First-principles data

elemental silicon by DFT-PBEsol => calculated lowest direct bandgap 2.516 eV; vs expt.: smallest direct gap 3.4 eV (300 K)
cubic strontium titanium oxide in #221 by DFT-PBEsol => calculated lowest direct bandgap 2.152 eV; vs expt.: smallest direct gap 3.75 eV (cubic perovskite)
Ga2AlN3 in #156 by HSE06@PBE => calculated lowest direct bandgap 3.906 eV; vs expt.: Ga2AlN3 (alloy, P63mc): band gap 4.09 eV (film, photoluminescence peak)
Al4Te2SeS in Pm, +1% biaxial strain in the (100) plane, other dimensions held by DFT-PBE => calculated lowest direct bandgap 1.495 eV
NaAg2NbS4 in #121 by RPBE => calculated lowest direct bandgap 0.960 eV
PbHg2ZnTe4 in #25 by DFT-HSE06 => calculated lowest direct bandgap 1.260 eV
anatase titanium(IV) oxide by GW (G₀W₀@PBEsol) => calculated lowest direct bandgap 4.053 eV; vs expt.: smallest direct gap 3.5 eV (anatase)
MgCd2HgTe4 in #8 by TPSS => calculated lowest direct bandgap 0.781 eV
NaSbTe2 in #166 by LAK => calculated lowest direct bandgap 1.230 eV; vs expt.: NaSbTe2 (alloy, Fm-3m): band gap 0.47 eV
CuAu-ordered InGaP2 in P-4m2, +1.5% uniaxial strain along [110], other dimensions held by HSE06@PBE => calculated lowest direct bandgap 1.617 eV; vs expt.: unstrained Ga0.5In0.5P (alloy, F-43m): band gap 1.9 eV (298 K, direct, random alloy (disordered Ga/In))
ScAl2N3 in #156, +2% equibiaxial strain in (0001), other strain components zero by revTPSS => calculated lowest direct bandgap 2.901 eV
TaVO5 in #11, uniaxially strained by +0.5% along [100] by DFT-PBE => calculated lowest direct bandgap 1.732 eV